Simulation summary

| compound | space group | system | functional | remark | result | experiment |
|---|---|---|---|---|---|---|
| W3N8 | Cmmm | +1% biaxial strain in the (100) plane | DFT-PBE | - | density of states within about 0.4 eV of the Fermi level 0.795 states/eV per atom; energy relative to the unstrained cell 3.464 meV/atom; mean in-plane stress, positive in tension 4.571 GPa | - |
| rutile TiO2 | No. 136 | - | HSEsol | - | calculated band gap 3.28 eV | band gap 3.0 eV (rutile) |
| Ba2 O6 Pb1 Zr1 | No. 123 | uniaxial strain ε = +2% along [001] | DFT-PBEsol | - | volume 15.3 Å³/atom | - |
| Al1 Co1 P2 S6 | - | two-dimensional (2D) nanosheet | DFT-PBEsol | - | net moment 0.20 μB/atom | - |
| rocksalt NaBr | No. 225 | - | DFT-PBE | - | calculated smallest direct gap 4.082 eV | band gap 7.1 eV |
| Ga3 In1 S1 Se3 | No. 156 | - | r2SCAN+rVV10 | - | mean electron mass 0.15 m_e | - |
| Hg1 Mg1 O3 Sn1 | No. 25 | under an applied pressure of 12 GPa | DFT-PBEsol | - | volume 12.3 Å³/atom | - |
| Ru1 S1 Te1 | No. 8 | under biaxial strain of +2% in the (001) plane | DFT-PBEsol | - | calculated band gap 0.00 eV | - |
| CoNi2Sn6 | I4/mmm | -2.4% biaxial strain in the (001) plane, other dimensions held | TPSS | - | density of states within about 0.2 eV of the Fermi level 0.356 states/eV per atom | - |
| Nb1 Si4 Ta1 Ti2 | No. 25 | - | PET-MAD-S 1.6 (machine-learned potential) | - | energy of formation -0.41 eV/atom | - |
| C4 Sc1 Sr1 | No. 12 | - | DFT-PBEsol | - | density 3.588 g/cm³; mean distance to the nearest neighbour 1.679 Å; lattice constant a 7.300 Å; lattice constant b 3.601 Å; lattice constant c 7.189 Å; β of the conventional cell 117.8 ° | - |
| In4S3Te3 | Cm | - | PBE+D3(BJ) | - | volume 27.1 Å³/atom | - |
| Se5 Te3 W4 | No. 8 | under biaxial strain of +0.8% in the (100) plane | PBE+D3(BJ) | - | lattice constant a 27.03 Å; lattice constant b 3.389 Å; lattice constant c 5.847 Å; density 9.573 g/cm³; mean distance to the nearest neighbour 2.587 Å; shortest distance from W to its first shell of neighbours 2.538 Å | - |
| In3Al3N4Sb2 | P3m1 | - | DFT (LDA) | - | volume 17.4 Å³/atom | - |
| O4 Ti1 W1 | No. 113 | under biaxial strain of +1.5% in the (001) plane | DFT-PBEsol | - | calculated band gap 0.00 eV | - |
| Al1 As2 Ga2 P1 | No. 44 | under biaxial strain of -1% in the (001) plane | DFT-PBE | doubtful | static permittivity 13.5 | - |